[PBEsol] Co₂RuSi₃ (P4/mmm): lattice constant a = 2.859 angstrom, c-axis lattice parameter = 8.134 angstrom, density = 7.571 g/cc, average nearest-neighbour interatomic distance = 2.418 angstrom
[PBEsol] Al₆Co₂Pt (P4/mmm), at p = 8 GPa: density of states within about 0.2 eV of the Fermi energy = 0.486 states/eV per atom
[vdW-DF-cx] PbAu₂P₂ (Cmcm): density of states within about 0.2 eV of the Fermi energy = 0.338 states/eV per atom
[PBE] CsCl-type PdLi: atomic volume = 13.5 A^3/atom; vs lab value: volume = 13.19 Å³/atom (diffraction)
[PET-MAD-S 1.6+D3(BJ) (machine-learned potential)] Ga₆InAs₇ (R3m), (11-20) biaxial strain, ε = -0.8%: strain energy Es = 1.224 meV/atom, average in-plane normal stress (+ tensile, − compressive) = -1.097 GPa
[r2SCAN] pyrochlore-type Zr₂La₂O₇, uniaxially strained by +1.5% along [001]: atomic volume = 14.5 A^3/atom; vs lab value: unstrained Zr2La2O7 (Fd-3m): volume = 14.26 Å³/atom (diffraction)
[PBE+D3(BJ)] CuO (P42/mmc), -1.5% biaxial strain in the (001) plane: calculated E_gap = 0.00 eV
[PBEsol] Ti₂PbCaO₆ (P4mm): hole effective mass (harmonic mean over directions) = 0.519 m₀
[PBE] TaWSi₄ (Cmmm): density of states within about 0.2 eV of the Fermi energy = 0.238 states/eV per atom
[PBE] NiFe (R-3m) (remark: doubtful): average vF = 3.444 10⁵ m/s
[PBE+D3(BJ)] ZrMo3S8 (Pmm2), -1.2% biaxial strain in the (010) plane: strain energy Es = 4.308 meV/atom, average in-plane normal stress (+ tensile, − compressive) = -3.048 GPa
[PBE+D3(BJ)] P₂S₃ (Pnma): hole effective mass (harmonic mean over directions) = 0.594 m₀
[PBE] TlAgScMg (F-43m) (remark: without LO-TO splitting): highest-frequency Γ mode without LO–TO splitting = 199 cm-1
[PBEsol] TiS₂, 2D form: work function φ = 5.73 eV
[SevenNet-0 (machine-learned potential)] CaLi5 (P6/mmm): lowest ω_opt(Γ) (< 0 if imaginary) = 90.20 cm-1
[LDA] Al₃Ga₂P₅ (R3m): me* = 0.34 m₀